Simulation summary

- WSeTe (P-6m2, no. 187): HSE06@PBE calculated band gap 1.14 eV
- WZ aluminum arsenide: DFT-HSE06 calculated band gap 2.41 eV; vs measured: AlAs (phase not stated): band gap = 2.2 eV (at 0 or 4 K)
- Zn2HgCdS4 (P1, no. 1), P1 order with 54% unlike pairs: HSE06@PBE calculated band gap 2.00 eV
- gray antimony (Sb), +1.5% biaxial strain in the (11-20) plane: DFT-PBEsol calculated band gap 0.00 eV; vs measured: unstrained Sb (amorphous): band gap = 0.1 eV
- Li2GeO3 (Cmc21), -0.5% biaxial strain in the (010) plane: DFT-r2SCAN calculated band gap 4.49 eV; vs measured: unstrained Li2GeO3 (Cmc21): optical gap = 6.0 eV
- niobium dioxide (Fm-3m, no. 225): DFT (LDA) calculated band gap 0.00 eV; vs measured: NbO2 (I41/a): band gap = 0.88 eV
- Ge3Si3N8 (P-6, no. 174), +3% biaxial strain in the (0001) plane, other dimensions held: HSE06@PBE calculated band gap 3.92 eV
- Fe7CuC2 (P4/mmm, no. 123), -1.5% biaxial strain in the (001) plane: DFT (LDA) calculated band gap 0.00 eV